Within PET-OMat-S (machine-learned potential), rhombohedral ordered In1.5Ga0.5O3 (R3) is found to have a volume of 12.4 Å³ per atom. Nb4AlC3 MAX phase (at 8 GPa) was studied in PET-OMat-S (machine-learned potential), where its volume equals 12.7 Å³ per atom. tetragonal Ba2BiTaO6 (P4/mmm) was studied in PBE, where its volume equals 16.3 Å³ per atom. Within GFN1-xTB (tight binding), cubic ordered Si0.375Ge0.625 (P-43m) (-0.5% biaxial strain in the (001) plane) is found to have a volume of 23.3 Å³ per atom. orthorhombic Sn2TaGeO8 (Pmm2) was studied in SevenNet-l3i5 (machine-learned potential), where its volume equals 11.7 Å³ per atom. Within CHGNet 0.3.0+D3(BJ) (machine-learned potential), Zr2SnSiO8 (I-4m2) (+1% biaxial strain in the (001) plane) is found to have a volume of 12.5 Å³ per atom. Li2TaNbO6 (R3) (+3% biaxial strain in the (0001) plane) was studied in PBE, where its volume equals 12.1 Å³ per atom. tetragonal Ag2CuTi (P4/mmm) (at 16 GPa) was studied in EAM (force field), where its volume equals 14.6 Å³ per atom. Within PET-OMat-S (machine-learned potential), marcasite-type ruthenium ditelluride is found to have a volume of 23.4 Å³ per atom. In the lab, it shows a volume of 22.66 Å³/atom (diffraction). cubic Cu4NH (P-43m) (+2.4% biaxial strain in the (001) plane) was studied in PBE+D3(BJ), where its volume equals 10.9 Å³ per atom. Within PBE, cubic Ag2SeBr6 (Fm-3m) is found to have a volume of 30.0 Å³ per atom. Within PBEsol, tetragonal Pt2CuAl (P4/mmm) (+3.6% uniaxial strain along [001]) is found to have a volume of 13.7 Å³ per atom. Within WC, cubic spinel germanium nitride is found to have a volume of 10.2 Å³ per atom. Within r2SCAN, Ga3PSb2 (Imm2) is found to have a volume of 25.7 Å³ per atom. Within LDA, rhombohedral TiNb2Se6 (R-3) is found to have a volume of 20.6 Å³ per atom. Within EAM (force field), orthorhombic CoPtNiAl (Pmmm) is found to have a volume of 13.0 Å³ per atom. Within PBEsol, L12 Fe3Pt is found to have a volume of 12.4 Å³ per atom. In the lab, Fe3Pt (Pm-3m) shows a volume of 12.97 Å³/atom (diffraction). Within rev-vdW-DF2, orthorhombic Mo3ReS8 (Imm2) (-1.5% uniaxial strain along [100]) is found to have a volume of 17.9 Å³ per atom. Within PET-OMat-S+D3(BJ) (machine-learned potential), trigonal ordered W0.5Mo0.5S1.5Se0.5 (P3m1) (-1.2% uniaxial strain along [0001]) is found to have a volume of 17.9 Å³ per atom. Within MACE-MPA-0 (machine-learned potential), rhombohedral NiZn (R-3m) (started as C2/m) is found to have a volume of 12.2 Å³ per atom. Experiment gives NiZn (Pm-3m) a volume of 12.30 Å³/atom (diffraction). tetragonal ordered EuS0.5Te0.5 (P4/mmm) was studied in PBE, where its volume equals 30.1 Å³ per atom. Within GFN1-xTB (tight binding), hexagonal-diamond Ge (P63/mmc) is found to have a volume of 24.3 Å³ per atom. Experiment gives Ge (Fd-3m) a volume of 22.64 Å³/atom (298 K, diffraction). Within PBE, tetragonal thallium gallium telluride (TlGaTe2) (I4/mcm) is found to have a volume of 32.2 Å³ per atom. Experimentally, TlGaTe2 (I4/mcm) has a volume of 30.48 Å³/atom (diffraction). Within Stillinger-Weber (force field), Cd3ZnS4 (P-43m) (at 6 GPa) is found to have a volume of 21.6 Å³ per atom. Within LDA, trigonal ordered ReMoS0.5Se3.5 (P3m1) is found to have a volume of 18.9 Å³ per atom. trigonal In2NP (P3m1) (-0.8% biaxial strain in the (10-10) plane) was studied in PBEsol, where its volume equals 20.0 Å³ per atom. alpha-aluminum hydride was studied in revPBE, where its volume equals 8.8 Å³ per atom. In experiments on AlH3 (Pnnm), the volume is 9.52 Å³/atom (293 K, diffraction). Within MACE-MPA-0 (machine-learned potential), tetragonal Hf4TaC5 (I4/mmm) is found to have a volume of 12.2 Å³ per atom. rhombohedral Nb5C2N3 (R-3m) was studied in PBEsol, where its volume equals 10.7 Å³ per atom. Within MACE-MPA-0 (machine-learned potential), orthorhombic La3FeAl2O9 (Cmmm) (+1.5% biaxial strain in the (001) plane) is found to have a volume of 11.7 Å³ per atom. Within PBEsol, rhombohedral CrTiCN (R3m) (-1% biaxial strain in the (0001) plane) is found to have a volume of 8.8 Å³ per atom. L12 TiRh3 was studied in PBEsol, where its volume equals 13.7 Å³ per atom. Experiment gives it a volume of 13.96 Å³/atom (diffraction).